SevenNet-l3i5 (machine-learned potential) gives orthorhombic Au-Ag-Sn compound AuAgSn₈ (space group No. 21) a volume of 26 Å³/atom.
LDA predicts that hexagonal BiTeCl (space group No. 186) (uniaxial strain ε = +1.5% along [0001]) has a volume of 31 Å³/atom.
MACE-MPA-0 (machine-learned potential) predicts that hexagonal LiZnC₁₂ (lithium zinc carbide) (space group No. 191) (biaxial ε∥ = +0.8%, (112̄0) plane) (remark: doubtful: it relaxed to a cell whose proportions differ from the given one's by over 8%) has a volume of 12 Å³/atom.
PET-OMat-S (machine-learned potential) gives monoclinic GeSi₃O₈ (space group No. 10) (biaxial ε∥ = +2%, (001) plane) a volume of 9 Å³/atom.
PBEsol gives tetragonal Co-Ni-Sn compound CoNi₂Sn₆ (space group No. 139) (biaxial ε∥ = -2.4%, (001) plane) a volume of 19 Å³/atom.
PBEsol predicts that CuPt-ordered GaAlAs₂ (uniaxial strain ε = +3.6% along [0001]) has a volume of 24 Å³/atom.
PET-MAD-S 1.6 (machine-learned potential) predicts that monoclinic InGaAl₄N₆ (indium gallium aluminum nitride) (space group No. 8) has a volume of 11 Å³/atom.
MACE-MPA-0 (machine-learned potential) gives GaAs (gallium arsenide) (biaxial ε∥ = -0.75%, (110) plane) a volume of 23 Å³/atom. As measured, unstrained GaAs (F-43m) has a volume of 22.59 Å³/atom (diffraction).
LDA predicts that tetragonal CsGaF₄ (cesium gallium fluoride) (space group No. 119) has a volume of 17 Å³/atom.
PBEsol predicts that tetragonal Pb₂ZrTiO₆ (lead zirconium titanium oxide) (space group No. 99) (biaxial ε∥ = +1.2%, (110) plane) has a volume of 14 Å³/atom.
PBEsol gives Mg2Cd2SeTe3 (space group Fmm2) a volume of 32 Å³/atom.
PBE predicts that hcp K (space group P63/mmc) has a volume of 73 Å³/atom. In experiments on K (Im-3m), the volume is 71.77 Å³/atom (66 K, diffraction).